Calculated properties

Within HSE06+D3, ordered CdTe<sub>0.2</sub>S<sub>0.8</sub> (space group I-4m2) is found to have an E<sub>f</sub> of -0.7 eV atom⁻¹.
TlCrTe<sub>2</sub> (space group P-3m1) was studied in DFT-r2SCAN, where its density equals 7.30 g/cm³, its energy above the convex hull of competing phases equals -17 meV atom⁻¹, its cohesion energy equals 2.97 eV atom⁻¹ and its electronic density of states at the Fermi level N(E<sub>F</sub>) equals 0.23 per eV per atom.
Within DFT-r2SCAN, the (1 0 3) surface of anti-Ruddlesden-Popper Ba<sub>4</sub>Sb<sub>2</sub>O (space group I4/mmm) is found to have a surface formation energy of 0.5 J m-2.
Within G₀W₀@HSE06 with spin-orbit coupling, CaZnSbH (space group P4/nmm) is found to have a signed inversion gap at the G0W0 level (negative when bands are inverted) of 0.77 eV and a G0W0 class margin of 0.77 eV.
The (1 1 0) surface of Mn<sub>3</sub>Fe (space group Pmmm) was studied in DFT-r2SCAN, where its surface formation energy equals 1.8 J m-2.
orthorhombic hydrogen chloride was studied in diffusion Monte Carlo on cohesion (with LDA's fixed nodes), where its E<sub>coh</sub> (DMC) equals 2.43 eV atom⁻¹.
Within DFT-r2SCAN, VMn<sub>2</sub>PdP<sub>2</sub> (space group Pmc2<sub>1</sub>) (remark: the magnetic order is undecided) is found to have a net spin moment of 0.0 Bohr magnetons per atom.
The (110) surface of epsilon-Ti2N (space group P42/mnm) was studied in DFT-r2SCAN, where its surface formation energy equals 2.5 J m-2.
Li<sub>6</sub>Sn<sub>2</sub>O<sub>7</sub> (space group P-1) was studied in derived from DFT (r2SCAN), where its band gap of the r2SCAN starting point for G0W0 equals 3.57 eV.
Within DFT-r2SCAN, NaH5P2O6 (space group Cc) is found to have a density of 2.16 g/cm³, an energy above the convex hull of competing phases of 7 meV atom⁻¹ and a cohesion energy of 4.17 eV atom⁻¹.
Ba<sub>3</sub>SiI<sub>2</sub> (space group Fddd) was studied in DFT-HSE06, where its calculated band-gap energy equals 0.6 eV.
diamond cubic Si (space group Fd-3m) was studied in DFT-r2SCAN, where its density equals 2.31 g/cm³, its energy above the convex hull of competing phases equals 0 meV atom⁻¹ and its cohesion energy equals 4.67 eV atom⁻¹. Measurements on it find a density of 2.32 g/cm³ (diamond, 295 K) and a cohesive energy of 450 kJ/mol (enthalpy of sublimation).
Within DFT-r2SCAN, the (110) surface of BaSrMo2O6 (space group Fm-3m) is found to have a surface formation energy of 1.4 J m-2.
Within DFT-r2SCAN, DyAg2Al2 (space group P4/nmm) is found to have a bulk modulus B of 93 GPa.
cubic scandia was studied in DFT-r2SCAN, where its atomic volume equals 12 Å³ per atom. Experiment gives it a volume of 11.96 Å³/atom (diffraction).
Within OFR2, Fe3Al (space group Fm-3m) is found to have a largest site-resolved magnetic moment of 2.42 Bohr magnetons, a μ<sub>0M</sub> of 1.54 T, a Fermi-level spin polarization magnitude of 43 % and an energy advantage of parallel spin alignment over the best alternative arrangement of 48 meV per magnetic atom. In the lab, it shows an ordered moment of 2.14 μB (ordered bcc, for Fe, Fe site with eight Fe neighbours) and a saturation magnetisation of 1.4 T.